monoclinic Cu2CdSiSe2Te2 (No. 5), point defect Sb_Si, substituted fraction x = 1/5 | DSH (remark: doubtful) | theoretical maximum gap around the Fermi energy 0.492 eV | theoretical energy gap between occupied and unoccupied states 0.492 eV | net μ_spin per cell 1 μ_B
NiPbF6 (R-3) | BEEF-vdW | theoretical maximum gap around the Fermi energy 0.740 eV | theoretical energy gap between occupied and unoccupied states 0.740 eV
rhombohedral K3CuC4N4 (No. 161), point defect Li_i[0], 24-atom simulation cell | RS-DDH | theoretical maximum gap around the Fermi energy 4.084 eV | theoretical energy gap between occupied and unoccupied states 2.379 eV | net μ_spin per cell 1 μ_B | largest on-site spin moment 0.051 μ_B
tetragonal Sr8AuAs5 (No. 82), point defect v_Sr[0] (site 1 of 2), 28-atom simulation cell | RS-DDH | theoretical maximum gap around the Fermi energy 0.778 eV | theoretical energy gap between occupied and unoccupied states 0.292 eV | net μ_spin per cell 2 μ_B | largest on-site spin moment 0.445 μ_B
beta-SiC, point defect Te_Si, substituted fraction x = 1/16 | r2SCAN+rVV10 | theoretical maximum gap around the Fermi energy 1.565 eV | theoretical energy gap between occupied and unoccupied states 0.000 eV; vs experiment: undoped SiC (β (cubic, diamond-type), F-43m): band gap 2.2 eV
SnS2 (I-42d), Bi substituting for Sn, 1 in 10 | evGW@r2SCAN (remark: doubtful) | theoretical maximum gap around the Fermi energy 1.552 eV; vs experiment: undoped SnS2 (P-3m1): band gap 2.29 eV (300 K, piezoreflectance)
rhombohedral Ba3NiO4 (No. 167), point defect K_Ba, substituted fraction x = 1/12 | PBEsol | theoretical maximum gap around the Fermi energy 0.614 eV | theoretical energy gap between occupied and unoccupied states 0.000 eV
trigonal Zn3SSe2 (No. 156), point defect v_Zn[0] (site 4 of 6), 36-atom simulation cell | DD-PBE0 (remark: doubtful: the k-mesh, or the interpolation on it, may be too coarse) | theoretical maximum gap around the Fermi energy 2.225 eV | net μ_spin per cell 0.500 μ_B | largest on-site spin moment 0.061 μ_B
Ga3P2As (Cc) | HSE06 | theoretical maximum gap around the Fermi energy 2.140 eV | theoretical energy gap between occupied and unoccupied states 2.140 eV
K2Li2PbO4 (C2/m), neutral Li vacancy, 27-atom cell | r2SCAN+rVV10 | theoretical maximum gap around the Fermi energy 1.914 eV | theoretical energy gap between occupied and unoccupied states 0.366 eV
cubic CsMnCl3 (No. 221), point defect Bi_Mn, substituted fraction x = 1/8 | LDA | theoretical maximum gap around the Fermi energy 1.269 eV | theoretical energy gap between occupied and unoccupied states 0.000 eV
BaSrBiSbO6 (R3), neutral Li interstitial, 30-atom cell | PBEsol | theoretical maximum gap around the Fermi energy 1.601 eV | theoretical energy gap between occupied and unoccupied states 0.000 eV
CaGeO3 perovskite (No. 62), point defect Se_Ge, substituted fraction x = 1/8 | PBEsol | theoretical maximum gap around the Fermi energy 2.242 eV | theoretical energy gap between occupied and unoccupied states 2.242 eV
trigonal LaAgCdP2 (No. 156), point defect v_P[0] (next to 3 Ag, 1 Cd and 3 La), 45-atom simulation cell | HSE06 | theoretical maximum gap around the Fermi energy 1.212 eV | theoretical energy gap between occupied and unoccupied states 0.000 eV
HP2-SiS2 (No. 14), point defect Re_Si (site 3 of 3), substituted fraction x = 1/12 | HSE06 | theoretical maximum gap around the Fermi energy 1.682 eV | theoretical energy gap between occupied and unoccupied states 1.682 eV | net μ_spin per cell 1 μ_B | largest on-site spin moment 0.562 μ_B
WMoS2Se2 (Pmn21) | LDA | theoretical maximum gap around the Fermi energy 0.893 eV | theoretical energy gap between occupied and unoccupied states 0.893 eV; vs experiment: WMoS2Se2 (alloy, P63/mmc): optical gap 1.74 eV (nanostructure, UV-Vis absorbance)
rhombohedral Li2SiTeO6 (No. 146), point defect Ta_Te, substituted fraction x = 1/7 | r2SCAN | theoretical maximum gap around the Fermi energy 4.146 eV | theoretical energy gap between occupied and unoccupied states 0.173 eV
trigonal HfSnSSe3 (No. 156) | r2SCAN+D3(BJ)-ATM | theoretical maximum gap around the Fermi energy 0.592 eV | theoretical energy gap between occupied and unoccupied states 0.592 eV
rhombohedral Sc7CoCl12 (No. 148) | HSE06 | theoretical maximum gap around the Fermi energy 0.653 eV | theoretical energy gap between occupied and unoccupied states 0.653 eV
Ag2ZnSiTe4 (I-42m), neutral Zn-on-Si antisite, 32-atom cell | r2SCAN+D3(BJ) | theoretical maximum gap around the Fermi energy 0.461 eV | theoretical energy gap between occupied and unoccupied states 0.000 eV
monoclinic FeSeS (No. 14), point defect P_S, substituted fraction x = 1/8 | SCAN+rVV10 | theoretical maximum gap around the Fermi energy 0.475 eV | theoretical energy gap between occupied and unoccupied states 0.475 eV
monoclinic Ga4Al2P3Sb3 (No. 8) | r2SCAN | theoretical maximum gap around the Fermi energy 0.854 eV | theoretical energy gap between occupied and unoccupied states 0.854 eV
Cu3NbS3Se (R3m), P substituting for Se, 1 in 4 | PBEsol | theoretical maximum gap around the Fermi energy 1.400 eV | theoretical energy gap between occupied and unoccupied states 0.000 eV
trigonal Ga7AlSe6S2 (No. 156), point defect v_Se[0] (site 6 of 6), 48-atom simulation cell | HISS | theoretical maximum gap around the Fermi energy 1.506 eV | theoretical energy gap between occupied and unoccupied states 1.506 eV